Crystal, Space group, Case, Functional, Result, observed
Cd2AuGaS4, "I-42m, no. 121", -, DFT-r2SCAN, enthalpy of formation -0.63 eV per atom, -
Sc3In3(NO3)2F16, "P-1, no. 2", -, DFT-r2SCAN, incompressibility 12 GPa, -
BiHg3SeS3Br, "P63mc, no. 186", -, DD-r²SCANH with spin-orbit coupling, calculated E_gap 2.23 eV, -
LaMoN3, "R3c, no. 161", -, DFT-PBEsol, cell volume per atom 12.7 Å³/atom, -
Ru3AlSb4, Cmc21, -, r²SCAN+rVV10, cell volume per atom 19.1 Å³/atom, -
CuFe2O4, "Imma, no. 74", -, r²SCAN+U, modulus of rigidity (G) 65 GPa; elastic modulus (E) 175 GPa, "CuFe2O4 (phase not stated): Young's modulus = 150 GPa (298 K, approximate)"
Ag3NiPd6Se8, P1, (1-10) surface, DFT-r2SCAN, surface energy 0.71 J m⁻², -
α-Mg3N2, -, -, DFT-r2SCAN, enthalpy of formation -0.92 eV per atom, formation enthalpy = -461.2 kJ/mol (298 K)
VNiPt2, "I4/mmm, no. 139", -, DFT-r2SCAN, total magnetic moment per atom 0.00 μB/atom, -
Ta2MoFe6, I41/amd, -, DFT-r2SCAN, density 10.97 g/cm^3; energy relative to the most stable decomposition products 47 meV per atom; cohesive energy E_c 5.53 eV per atom; density of states at the Fermi level 0.77 per eV per atom, -
Cr2NbN2, "P-3, no. 147", no spin, r²SCAN+rVV10, density 6.92 g/cm^3; cohesive energy E_c 5.30 eV per atom; density of states at the Fermi level 0.831 per eV per atom, -
CrGa4Ge, "C2/m, no. 12", -, DFT-r2SCAN, density 6.05 g/cm^3; energy relative to the most stable decomposition products 80 meV per atom; cohesive energy E_c 3.13 eV per atom; density of states at the Fermi level 0.15 per eV per atom, -
SrW3, "Pm-3n, no. 223", -, DFT-r2SCAN, cell volume per atom 18.9 Å³/atom, -
TlFeO(CO3), "P21/c, no. 14", -, r²SCAN+U, energy relative to the most stable decomposition products 45 meV per atom, -
GeSeS3, "Pna21, no. 33", -, r²SCAN+rVV10, total magnetic moment per atom 0.00 μB/atom, -
(111)-oriented TiFe4ZnSi2 surface, "P4/mmm, no. 123", -, DFT-r2SCAN, work function Φ 4.28 eV, -
Mn3Bi, "P63/mmc, no. 194", -, DFT-r2SCAN, density 8.41 g/cm^3; cohesive energy E_c 2.84 eV per atom; density of states at the Fermi level 0.705 per eV per atom, -
Ta3Nb2Ir15, "P4/mmm, no. 123", -, DFT-r2SCAN, total magnetic moment per atom 0.00 μB/atom, -
Bi2CuCoO6, "P21/m, no. 11", -, HSE06+D3, cell volume per atom 12.9 Å³/atom, -
SnSi5, "P4/nmm, no. 129", -, DFT-r2SCAN, cell volume per atom 27.7 Å³/atom, -
CoAs2, "Pa-3, no. 205", -, "derived from a Pourbaix diagram (r²SCAN, with tabulated energies of ions and oxides)", maximum Pourbaix decomposition energy per Co atom at pH 0 from −0.2 to 0.2 V 1.98 eV, -
TaCo6Ga, Fm-3m, (110) surface, DFT-r2SCAN, surface energy 2.40 J m⁻², -
TiWSn2, "P-3m1, no. 164", -, DFT-r2SCAN, cell volume per atom 24.1 Å³/atom, -
Rh2GeS5, P2/m, -, r²SCAN+rVV10, total magnetic moment per atom 0.00 μB/atom, -